Computed values

Compound	Space group	Case	Method	Remark	Result	measured
Al5SiAs2Sb4	Cm, no. 8	far pair	r2SCAN meta-GGA	doubtful: the reference from which the result counts may be unsound	interaction energy of the pair (negative for attraction) -0.081 eV	-
ZrPtGa	P-62m, no. 189	-	DFT-LDA	-	density of states within about 0.4 eV of the Fermi level 0.383 states/eV per atom	-
MgHgS2	Pmc21, no. 26	neutral S-site vacancy (site 2 of 2), 32-atom cell, from the pure elements	r2SCAN meta-GGA	-	formation energy 2.37 eV	-
β-W-type Nb3In	-	-	HSE12	-	density of states within about 0.4 eV of the Fermi level 0.977 states/eV per atom	-
HfZr2S4Se2	P-3m1	-	r2SCAN+D3(BJ)	-	lattice constant a 3.695 Å; lattice constant c 17.89 Å	-
MnGe4Se5	I4, no. 79	(100) surface, 8.7 Å film	r2SCAN meta-GGA	-	largest spin moment on one atom 4.383 μB	-
Hf2ZrSn2Se10	P-3m1, no. 164	neutral Zr-on-Sn antisite defect, 45-atom cell	r2SCAN+D3(BJ)	-	mean outward shift of the defect site's first shell of neighbours 0.009 Å; largest shift of a host atom 0.075 Å	-
ZrSnSe4	Pmn21, no. 31	two-dimensional crystal, 1 layer	rVV10	-	density of states within about 0.2 eV of the Fermi level 0.246 states/eV per atom	-
Ta5Ru	P4/mmm, no. 123	-	rVV10	-	density of states within about 0.4 eV of the Fermi level 0.769 states/eV per atom	-
CdS (cadmium sulfide)	R3m, no. 160	(11-20) surface, 6.2 Å film	TASK	-	ionization potential 6.22 eV	CdS (P63mc): ionisation energy = 7.26 eV (photoemission)
RhPt2Zn3	P4/mmm, no. 123	(110) surface, 10.7 Å film	GGA-PBEsol	doubtful	density of states within about 0.2 eV of the Fermi level 0.404 states/eV per atom	-
BaSr8Ca4	I4/m, no. 87	-	r2SCAN+SOC	doubtful: it includes the strain energy of another functional's geometry	formation energy 0.02 eV per atom	-
AgS2	Pa-3, no. 205	(001) surface, 12.2 Å film	HISS+SOC	-	work function 5.81 eV	-
TiCoNiZn	F-43m, no. 216	Pt incorporated on the Co sublattice, 1 in 8	WC	-	density of states within about 0.4 eV of the Fermi level 0.771 states/eV per atom	-
Mg7Ga4	P-6m2, no. 187	Sn incorporated on the Ga sublattice (11-fold site), 1 in 12	sX-LDA	-	density of states within about 0.4 eV of the Fermi level 0.296 states/eV per atom	-
Sr2AlBiO6	I4/m, no. 87	(100) surface, 8.3 Å film	GGA-PBEsol	-	electron affinity 5.61 eV	-
Zr2TaS6	C2/m, no. 12	-	TM	-	calculated band gap 0.00 eV	-
In2ZrTiF10	Cm, no. 8	-	GGA-PBEsol	-	energy of mixing from InTiF5 and InZrF5 in the Imm2 structure -1.153 meV/atom	-
LiCN (lithium cyanide)	Pnma, no. 62	(110) surface, 10.1 Å film	r2SCAN meta-GGA	-	calculated smallest direct gap 5.787 eV	-
ilmenite-type zinc metastannate	R-3, no. 148	Be incorporated on the Zn sublattice, 1 in 8	HSE06 hybrid DFT	-	calculated widest gap near the Fermi level 3.518 eV; calculated gap between filled and empty levels 3.518 eV	undoped ZnSnO3 (R-3): band gap = 3.7 eV (powder, optical absorption)
CaPt2GaSi	P4/nmm, no. 129	-	PET-MAD-S 1.6 (machine-learned potential)	-	shear modulus (Hill average) 18.88 GPa; Young's modulus (Hill average) 53.48 GPa; elastic constant C11 141.7 GPa; elastic constant C12 63.53 GPa; elastic constant C13 105.6 GPa; elastic constant C33 151.6 GPa	-
HfPd9Sn2	P4/mmm, no. 123	Al incorporated on the Sn sublattice, 1 in 4	DFT-LDA	-	density of states within about 0.4 eV of the Fermi level 0.386 states/eV per atom	-
Au4ZnGe	Fddd, no. 70	neutral Ge-site vacancy, 36-atom cell, from the pure elements	optPBE-vdW	doubtful: it includes the strain energy of another functional's geometry	formation energy -0.26 eV	-
Hf5Ga	Cmmm	Ge substituting for Ga, 1 in 6	r2SCAN meta-GGA	-	lattice constant a 4.330 Å; lattice constant b 13.37 Å; lattice constant c 4.293 Å; mean distance from the doped site to its 12 nearest neighbours 3.058 Å; change in volume per atom -0.127 %	-
Sr3AlO	Pm-3m, no. 221	-	MACE-MPA-0 (machine-learned potential)	-	bulk modulus 39 GPa	-
ScCu5	F-43m, no. 216	-	HSE06 hybrid DFT	-	density of states within about 0.4 eV of the Fermi level 0.427 states/eV per atom	-
TiRu3Al2	-	(010) film, about 13 Å thick ({110} on the underlying cubic axes), with Ga for the outermost Al	HSE06 hybrid DFT	-	calculated band gap 0.00 eV	-
BaZn2Sb2	P4/nmm, no. 129	(100) surface, 5.0 Å film	r2SCAN+SOC	doubtful	density of states within about 0.2 eV of the Fermi level 0.368 states/eV per atom	-
YMnC2	P63/mmc, no. 194	(11-20) surface, 8.4 Å film	GGA-PBEsol	doubtful	mean distance to the nearest neighbour 1.843 Å; distance between the film's outermost nuclei 6.741 Å; shortest distance between two atoms 1.390 Å	-
HfZr2TiN4	P3m1, no. 156	(11-20) surface, 7.7 Å film	HSE06 hybrid DFT	-	calculated band gap 0.00 eV	-
SnGe5	Cmc21, no. 36	(100) surface, 12.3 Å film, hydrogen-capped	HISS	-	ionization potential 4.81 eV	-
LaBiO2Te	I4mm, no. 107	-	BEEF-vdW	-	mean electron effective mass 0.19 electron masses	-